Simulation summary

1. monoclinic O7 Rb2 Se2(100) slab (C2/c, no. 15): r2SCAN meta-GGA surface energy σ 0.15 J/m2
2. SrO (100) (Fm-3m) deposited on AgInSe2 (101) (I-42d): r2SCAN+rVV10 work of separation 0.485 J/m2, shortest film–substrate distance 2.23 Å, interface dipole -1.71 eV
3. Lu2WO6 (101) (P2/c)/ZnP2 (001) (P4_32_12) heterointerface: r2SCAN+rVV10 with HSE06 band edges barrier height for holes going from Lu2WO6 to ZnP2 -3.40 eV, barrier height for electrons going from ZnP2 to Lu2WO6 -0.780 eV
4. NiSi2 on CdS(10-10): r2SCAN meta-GGA interface energy per unit area 0.974 J/m2
5. Pm-3m TiRu(110) on Pnma CaTiO3(100): r2SCAN+rVV10 shortest film–substrate distance 1.94 Å, interface dipole 0.652 eV
6. LaScO3 (001) (orthorhombic perovskite structure)/Ga (010) interface: r2SCAN+rVV10 (remark: this method failed a lab check: a work of adhesion's change between two substrates) work of separation 1.07 J/m2, work of adhesion W_ad (at most 2γ_metal) 1.07 J/m2, θ_c 101 °
7. TaTe2 (20-1) (C2/m) deposited on Sr4As2O (001) (I4/mmm): r2SCAN+rVV10 (remark: this method failed a lab check: work of separation) work of separation 0.600 J/m2
8. ZrSi2 (010) (Cmcm) deposited on Li2PdO2 (001) (Immm), fit 2: r2SCAN+rVV10 (remark: this method failed a lab check: work of separation) work of separation 2.40 J/m2
9. Pnma MoO3(100) on P42/ncm AuBr(001): r2SCAN+rVV10 work of separation 0.195 J/m2, shortest film–substrate distance 3.00 Å, interface dipole 1.65 eV
10. 2D heterostructure MgBr2/ZrNCl: HSE06 with r2SCAN's spin-orbit shift calculated band gap E_g of ZrNCl 2.88 eV, calculated band gap E_g of MgBr2 5.90 eV
11. zinc-blende InAs (F-43m), compare: elements: DFT (PBEsol) V_PBEsol 28.19 Å³ per atom, PBEsol formation energy -0.199 eV/atom; vs observed: volume 27.79 Å³/atom (diffraction), formation enthalpy -58.6 kJ/mol (298 K)
12. I4/mmm In(101) on Cmcm Zr3AlN(001), fit 2: r2SCAN+rVV10 work of separation 2.28 J/m2, shortest film–substrate distance 2.85 Å, work function of In minus that of Zr3AlN 0.0187 eV
13. Ir (100) (Fm-3m) deposited on TiN (100) (Fm-3m): r2SCAN+rVV10 work of separation 3.24 J/m2, shortest film–substrate distance 2.05 Å, work function of Ir minus that of TiN 2.95 eV
14. SrIn2O4 (001) (Pnma)/Ga2AsP (100) (P-4m2) [zincblende (110)] heterointerface: r2SCAN+rVV10 with HSE06 band edges barrier height for holes going from SrIn2O4 to Ga2AsP -2.19 eV, barrier height for electrons going from Ga2AsP to SrIn2O4 -0.465 eV
15. HfSiS (001) (P4/nmm) deposited on LiNbO2 (0001) (P6_3/mmc): r2SCAN+rVV10 shortest film–substrate distance 2.47 Å, interface dipole 3.20 eV
16. monoclinic La2 O9 Si1 Ti2(31-2) slab (C2/m, no. 12): r2SCAN meta-GGA surface energy σ 1.09 J/m2
17. Sr2In2O5 (100) (Ima2) deposited on Te (10-10) (P3_121): r2SCAN+rVV10 work of separation 1.26 J/m2, shortest film–substrate distance 1.95 Å, interface dipole -0.684 eV
18. Rb2PtCl6 (111) (Fm-3m) deposited on Si (111) (Fd-3m): r2SCAN+rVV10 shortest film–substrate distance 2.11 Å
19. NbB (010) (Cmcm)/MnF2 (100) (P4_2/mnm) Schottky contact: r2SCAN+rVV10 with HSE06 band edges (remark: this method failed a lab check: a barrier's change between two metals on one substrate) electron barrier height 2.20 eV, hole barrier height 2.62 eV
20. Pmmn CrSBr(001) on P63/mmc WSe2(0001): r2SCAN+rVV10 work of separation 0.223 J/m2, shortest film–substrate distance 3.59 Å, interface dipole 0.366 eV
21. Im-3m V(110) on Fm-3m Cs2GeF6(111): r2SCAN+rVV10 with HSE06 band edges (remark: this method failed a lab check: a barrier's change between two metals on one substrate) electron barrier height 0.707 eV, hole barrier height 8.09 eV
22. Pm-3m ScPt3(100) on Fm-3m KF(100): r2SCAN+rVV10 shortest film–substrate distance 2.04 Å, interface dipole 3.39 eV
23. Mo (100)/1L-WSe2 junction: r2SCAN+rVV10 with HSE06 band edges (remark: this method failed a lab check: a barrier's change between two contacts, against spectra) electron barrier height 0.653 eV, hole barrier height 1.10 eV
24. 2D heterostructure WSi2N4/InSe: r2SCAN+rVV10 with HSE06 band edges (remark: this method failed a lab check: barrier for holes) barrier height for holes going from InSe to WSi2N4 -0.747 eV
25. Ba3SnO (100) (Pm-3m) deposited on Sb2Se3 (100) (Pnma), fit 3: r2SCAN+rVV10 shortest film–substrate distance 3.11 Å, interface dipole -2.11 eV
26. Li3Sb (110) (Fm-3m)/TiO2 (110) (P4_2/mnm) heterointerface: r2SCAN+rVV10 with HSE06 band edges barrier height for holes going from Li3Sb to TiO2 3.20 eV, barrier height for electrons going from TiO2 to Li3Sb 0.849 eV
27. ZnSe (110) (F-43m)/SrTiO3 (110) (Pm-3m) heterointerface, fit 4: r2SCAN+rVV10 with HSE06 band edges barrier height for holes going from ZnSe to SrTiO3 2.06 eV, barrier height for electrons going from SrTiO3 to ZnSe 1.07 eV
28. P63/mmc Cr2AlC(0001) on R-3m Bi2Te3(0001): r2SCAN+rVV10 (remark: this method failed a lab check: work of separation) work of separation 2.42 J/m2
29. ThN (100) (Fm-3m) deposited on Hf3Ge2 (100) (P4/mbm): r2SCAN+rVV10 work of separation 2.87 J/m2, shortest film–substrate distance 2.13 Å, work function of ThN minus that of Hf3Ge2 -0.884 eV
30. TiN (100) (Fm-3m) deposited on CoGa3 (001) (P4_2/mnm): r2SCAN+rVV10 work of separation 1.94 J/m2, shortest film–substrate distance 2.01 Å, work function of TiN minus that of CoGa3 -1.81 eV
31. Bi2O3 (10-1) (P2_1/c) deposited on Ag2ZnSnS4 (001) (I-42m): r2SCAN+rVV10 work of separation 0.551 J/m2, shortest film–substrate distance 2.22 Å, interface dipole -0.925 eV
32. PdF4 (010) (Fdd2)/Si (100) (Fd-3m) heterointerface, fit 2: r2SCAN+rVV10 with HSE06 band edges barrier height for holes going from PdF4 to Si -1.89 eV, barrier height for electrons going from Si to PdF4 -0.0475 eV